Computed values

zinc-blende GeSi; DFT-HSE06; position of the strongest Raman peak above 50 cm⁻¹ (HSE06): 423 cm-1; dS/dΩ of the strongest Raman line with ω > 50 cm⁻¹ (HSE06): 8603.2 10⁻⁹ per cm and steradian; total Raman scattering efficiency above 50 cm⁻¹ (HSE06, LO modes excluded): 8603.2 10⁻⁹ per cm and steradian; fraction of the total integrated Raman intensity in the strongest peak (HSE06): 100 %
Zr$_{2}$Ni$_{6}$Cu in C2/m, (021) surface, NM calculation; DFT-r2SCAN; WF: 4.28 eV
CaCd$_{2}$P$_{2}$ in P$\bar{3}$m1, (20$\bar{2}$1) surface; DFT-r2SCAN; specific surface energy: 0.69 J/m^2
NiCrO$_{4}$ in Cmcm; DFT-r2SCAN; cell volume per atom: 11.3 A^3/atom [measured: volume 11.57 Å³/atom (diffraction)]
brannerite-type MgV2O6 in C2/m, temperature: 300; r2SCAN+U; κ$_{ph}$ ∥ c (300 K, BTE, r2SCAN with Hubbard U): 4.42 W/m-K
Na$_{3}$CuO$_{2}$ in Ibam; DFT-r2SCAN; bulk modulus: 57 GPa
Ruddlesden–Popper Sr$_{3}$Ti$_{2}$O$_{7}$; DFT-HSE06; lattice thermal conductivity along the most conductive direction at 300 K from the Boltzmann transport equation with HSE06: 5.34 W/m-K
Nb7Mo2 in Immm, (010) surface; DFT-r2SCAN; specific surface energy: 2.54 J/m^2
Cu$_{2}$SnSeS$_{2}$ in Cmc2$_{1}$; DFT-HSE06; calculated band gap: 0.81 eV
chalcopyrite ZnSnP$_{2}$ in I$\bar{4}$2d; Boltzmann equation in r2SCAN; off-diagonal share of the lattice thermal conductivity at 300 K from r2SCAN Boltzmann transport: 0.45 %; lattice thermal conductivity anisotropy ratio κ$_{max}$/κ$_{min}$ at 300 K (BTE, r2SCAN): 1.03; r2SCAN BTE phonon thermal conductivity κ$_{ph}$ in the direction of poorest heat conduction at 300 K: 38.09 W/m-K; mean relative phonon linewidth at 300 K (BTE, r2SCAN): 0.36 %; average κ$_{L}$ at 300 K (BTE, r2SCAN): 38.44 W/m-K [measured: thermal conductivity 4.2 W/(m K) (polycrystal, 300 K, flash thermal diffusivity)]
Na$_{3}$HgBi in R3m, (01$\bar{1}$5) surface; r2SCAN+rVV10; specific surface energy: 0.37 J/m^2
LaAu3In4 in P4/mmm; r2SCAN+rVV10; formation energy from the elements: -0.54 eV per atom
wurtzite-stannite Cu$_{2}$CdSiSe$_{4}$; DFT-HSE06; lattice thermal conductivity along the most conductive direction at 300 K from the Boltzmann transport equation with HSE06: 3.28 W/m-K; κ$_{L}$ enhancement of the isotopically pure crystal over natural abundance at 300 K in HSE06: 1.34 %
AgIn$_{2}$PSe$_{2}$ in I$\bar{4}$m2; r2SCAN+rVV10; cell volume per atom: 26.9 A^3/atom
CuSi2P3 in Cc; DFT-HSE06; calculated minimum direct energy gap: 0.98 eV; theoretical density: 3.28 g/cm³; E$_{hull}$ (compound itself excluded from the hull): -81 meV/atom
GaRuO$_{4}$ in P2$_{1}$/c; Meep, on r2SCAN with the gap of HSE06; WGP extinction ratio at 248 nm: 14.9 dB; WGP transmission T (λ = 248 nm): 48 %